DFT results

Task: estimate the r2SCAN+rVV10 result for Cd2SbI in I-42d.
Answer: net magnetic moment 0.00 μB per atom

Task: estimate the DFT (r2SCAN) result for ferroelectric lithium niobate.
Answer: electronic permittivity by r2SCAN 4.89
When it is measured, the electronic permittivity is 4.5 (single crystal, at 1060 nm, square of refractive index at 1.06 um).

Q: What does PBE0 give for SrClF3 in P-6m2?
A: The formation energy is -2.52 eV per atom.

Task: estimate the hybrid DFT (HSE06) result for Mg2SrP2 in P-3m1.
Answer: volume 23.1 Å³ per atom

Task: estimate the DFT (r2SCAN) result for AlCu2Li in P63/mmc.
Answer: volume 13.7 Å³ per atom

Q: What does r2SCAN+rVV10 give for GeSe2 (germanium diselenide) in P-3m1?
A: The formation energy is -0.17 eV per atom.
Experiment gives GeSe2 (phase not stated) a formation enthalpy of -90 kJ/mol (298 K).

Task: estimate the hybrid DFT (HSE06) result for BaCrTeO6 in C2.
Answer: birefringence at 193 nm on HSE06's bands 0.134 and refractive index at 193 nm on HSE06's bands 2.16

Task: estimate the G0W0 with the Bethe-Salpeter equation (from r2SCAN) result for SbAs7Cl20 in P1.
Answer: calculated optical gap by G0W0 and the Bethe-Salpeter equation 2.23 eV, energy of the lowest direct exciton by G0W0 and the Bethe-Salpeter equation 2.23 eV and calculated binding energy of the exciton that the optical gap counts 1.31 eV

Task: estimate the G0W0 with spin-orbit coupling result for ZnSiSb2 in I-42d.
Answer: calculated band gap 1.06 eV

Q: What does r2SCAN+rVV10 give for SnIn22ZnO32 in R3m (remark: with spin-orbit coupling)?
A: The energy above competing phases is 131 meV/atom.

Q: What does r2SCAN+U give for CrFeF6 in P312?
A: The lead of parallel spins over the best other order is -33 meV per magnetic atom.

Q: What does TASK give for HfScAgO4 in Pnma?
A: The calculated excess of the least direct gap over the band gap in TASK is 0.22 eV.

Q: What does DFT (r2SCAN) give for a (0 1 1)-oriented orthorhombic nickel germanide surface (spin-paired calculation)?
A: The work function is 4.74 eV.

Q: What does DFT (r2SCAN) give for IrRhSb2Se2 in P21?
A: The formation energy is -0.59 eV per atom.

Task: estimate the AMSET without the carriers' screening of phonons (r2SCAN's bands fitted to HSE06's, with spin-orbit coupling) result for Rh5CsS8 in C2/m (temperature: 600, bands: hse06, carriers: holes, doping: 19).
Answer: mobility of holes at 600 K by AMSET 10 cm²/(V s), mobility of holes at 600 K by AMSET along the second-best axis 7 cm²/(V s), share of polar phonons in the pure crystal's scattering of holes at 600 K 94 %, rate at which polar phonons scatter holes in the pure crystal at 600 K 110.7 per ps, mobility with 10¹⁹ holes per cm³ at 600 K by AMSET 9 cm²/(V s) and conductivity with 10¹⁹ holes per cm³ at 600 K by AMSET 15 S/cm

Task: estimate the r2SCAN+rVV10 result for HgTe4 in P3121 (temperature: 300).
Answer: lattice thermal conductivity along c at 300 K by the Boltzmann equation in r2SCAN 0.62 W/(m K)

Q: What does r2SCAN+rVV10, harmonic give for AlAs (aluminum arsenide) in Pbam?
A: The lowest optical phonon at Γ (negative if imaginary) by r2SCAN is 39 cm⁻¹, the highest phonon at Γ without the LO shift by r2SCAN is 394 cm⁻¹, the lowest phonon among the waves that double the cell (negative if imaginary) by r2SCAN is 32 cm⁻¹, the most imaginary phonon (negative, or 0 if there is none) by r2SCAN is 0 cm⁻¹, the top of the phonon spectrum by r2SCAN is 409 cm⁻¹ and the mean phonon frequency by r2SCAN is 238 cm⁻¹.
Experimentally, AlAs (zinc blende, F-43m) has a highest zone-centre phonon of 363 cm⁻¹ (Raman).

Task: estimate the DFT (r2SCAN) result for Co14FeGe in P4/mmm.
Answer: reflectance at 555 nm 65 % and contrast of the reflectance between polarisations at 555 nm 2 points

Task: estimate the hybrid DFT (HSE06) result for NaCuO2 (sodium cuprate(III)) in C2/m (temperature: 300).
Answer: lattice thermal conductivity in its best direction at 300 K by the Boltzmann equation in HSE06 38.24 W/(m K), mean lattice thermal conductivity with one isotope of each element at 300 K by the Boltzmann equation in HSE06 16.81 W/(m K), share of the heat-carrying phonons' scattering that is by four-phonon collisions at 300 K by the Boltzmann equation in HSE06 17.0 %, free path beyond which half of the heat is carried at 300 K by the Boltzmann equation in HSE06 19.7 nm, lattice thermal conductivity along a at 300 K by the Boltzmann equation in HSE06 4.86 W/(m K) and lattice thermal conductivity along b at 300 K by the Boltzmann equation in HSE06 38.24 W/(m K)

Task: estimate the DFT (r2SCAN) result for Ga2InNi3 in P-3m1.
Answer: volume 13.2 Å³ per atom

Q: What does r2SCAN+rVV10 give for the (100) surface of Sc2MgAl5 in P4/mmm?
A: The surface energy is 1.47 J/m².

Q: What does DD-r2SCANH give for AlMgLiF6 in P42nm?
A: The calculated band gap is 14.41 eV.

Q: What does DFT (r2SCAN) give for Sn5Zr3O16 in Cmmm?
A: The calculated band gap is 2.58 eV.

Q: What does r2SCAN+rVV10 give for Zr4TeS11 in Pm?
A: The density is 4.06 g/cm³, the energy above competing phases is 27 meV/atom and the cohesive energy is 5.16 eV/atom.

Q: What does r2SCAN, of the electrons alone, at long wavelengths give for ZrMo2O8 in C2/m (remark: relaxed again to a c axis 8% shorter than its try's)?
A: The birefringence is 0.189 and the refractive index is 2.054.

Task: estimate the r2SCAN+rVV10 result for a (1 1 0)-oriented tetragonal tungsten disilicide surface.
Answer: work function 4.29 eV
Experimentally, WSi2 (I4/mmm) has a work function of 4.62 eV.

Q: What does r2SCAN+rVV10 give for BF6P in P213?
A: The net magnetic moment is 0.00 μB per atom.

Task: estimate the r2SCAN with independent particles and HSE06's gap, at 589 nm result for alpha-silicon nitride (gap: HSE06, wavelength: 589, thickness: 500).
Answer: refractive index at 589 nm, if that lies below the direct gap 1.98 and birefringence at 589 nm, if that lies below the direct gap 0.011

Q: What does r2SCANh, of the electrons alone, at long wavelengths give for AuAgNa2S2 in C2/m?
A: The birefringence is 0.399 and the refractive index is 2.257.

Q: What does DFT (r2SCAN) give for PbPdO2 (lead palladium oxide) in I4/mmm?
A: The calculated least direct gap is 0.99 eV.

Q: What does DFT (r2SCAN) give for Co6NbTa in Fm-3m?
A: The bulk modulus is 243 GPa.

Task: estimate the DFT (r2SCAN) result for a (10-10)-oriented InTi2P surface in P63/mmc.
Answer: surface energy 1.16 J/m²